With HISS, we obtain for Cs2Sr2AsBi [P4mm] a theoretical widest DOS gap near the Fermi level E_F of 1.670 eV and a theoretical E_LUMO − E_HOMO of 1.670 eV.

With TASK, we obtain for Rb2CdPb [Cmcm] a theoretical widest DOS gap near the Fermi level E_F of 0.721 eV and a theoretical E_LUMO − E_HOMO of 0.721 eV.

In experiments on undoped SiSe2 (phase not stated), the band gap is 2.4 eV. Calculations on Be substituting for Si (site 2 of 2) in SiSe2 [P21/c] (1 in 8) with LDA yield a theoretical widest DOS gap near the Fermi level E_F of 1.306 eV and a theoretical E_LUMO − E_HOMO of 1.306 eV.

Calculations on InNbO4 [P2/c] with DD-r2SCANH yield a theoretical widest DOS gap near the Fermi level E_F of 5.549 eV and a theoretical E_LUMO − E_HOMO of 5.549 eV.

Calculations on a neutral Si-on-Ge antisite (4-fold site) in ordered SnGe1.5Si0.5N4 [Imm2] (calculated in a cell of 28 atoms) with B1WC yield a theoretical widest DOS gap near the Fermi level E_F of 2.142 eV and a theoretical E_LUMO − E_HOMO of 2.142 eV.

Calculations on P incorporated on the N sublattice (site 2 of 6) in ScGaAl4N6 [P3m1] (substituted fraction x = 1/24) with HSE06 yield a theoretical widest DOS gap near the Fermi level E_F of 3.130 eV and a theoretical E_LUMO − E_HOMO of 3.130 eV.

When undoped GaTaO4 (P2/c) is measured, the band gap is 4.61 eV (powder, diffuse reflectance). Calculations on Gd incorporated on the Ta sublattice in wolframite-type GaTaO4 [P2/c] (substituted fraction x = 1/4) with r²SCAN yield a theoretical widest DOS gap near the Fermi level E_F of 3.709 eV and a theoretical E_LUMO − E_HOMO of 0.000 eV.

With HSEsol, we obtain for ordered In0.625Ga0.375P [Cm] a theoretical widest DOS gap near the Fermi level E_F of 1.571 eV and a theoretical E_LUMO − E_HOMO of 1.571 eV.

Experimentally, undoped CuInS2 (phase not stated) has a band gap of 1.55 eV (single crystal, 4.2 K, free exciton A energy plus exciton binding energy, photoluminescence). With B3LYP, we obtain for Al incorporated on the In sublattice in CuAu-type CuInS2 (substituted fraction x = 1/8) a theoretical widest DOS gap near the Fermi level E_F of 1.599 eV and a theoretical E_LUMO − E_HOMO of 1.599 eV.

With DD-RSH-CAM, we obtain for Ba2AgO6I [R-3] a theoretical widest DOS gap near the Fermi level E_F of 3.256 eV and a theoretical E_LUMO − E_HOMO of 3.256 eV.

With r2SCAN+D3(BJ), we obtain for a neutral vacancy on the Cd sublattice (site 1 of 2) in Cd2Zn4SeTe5 [P3m1] (calculated in a cell of 36 atoms) (remark: doubtful: the moment doesn't fit the electron count, so bands are partly filled on this k-mesh) a theoretical widest DOS gap near the Fermi level E_F of 0.543 eV and a theoretical E_LUMO − E_HOMO of 0.000 eV.

Calculations on Hf incorporated on the Sc sublattice (site 1 of 2) in Sc2TiO5 [Cmc2_1] (substituted fraction x = 1/12) with LDA+U yield a theoretical widest DOS gap near the Fermi level E_F of 3.153 eV and a theoretical E_LUMO − E_HOMO of 0.365 eV.

Calculations on Ba substituting for K in CsKCdPb [Ama2] (12.5% Ba) with HSE06 yield a theoretical widest DOS gap near the Fermi level E_F of 0.407 eV and a theoretical E_LUMO − E_HOMO of 0.000 eV.

Calculations on Ti substituting for Ni in BaNiO3 [P63mc] (1 in 6) with HSE06 yield a theoretical widest DOS gap near the Fermi level E_F of 3.137 eV and a theoretical E_LUMO − E_HOMO of 3.137 eV.

Calculations on Bi incorporated on the Te sublattice (next to 1 Al) in LaAlTe2 [Pm] (substituted fraction x = 1/12) with vdW-DF-C09 yield a theoretical widest DOS gap near the Fermi level E_F of 0.230 eV and a theoretical E_LUMO − E_HOMO of 0.000 eV.

Calculations on BaNiSe2O8 [R-3] with HISS yield a theoretical widest DOS gap near the Fermi level E_F of 6.372 eV, a theoretical E_LUMO − E_HOMO of 6.372 eV and a max. atomic spin moment m_s of 1.804 μ_B.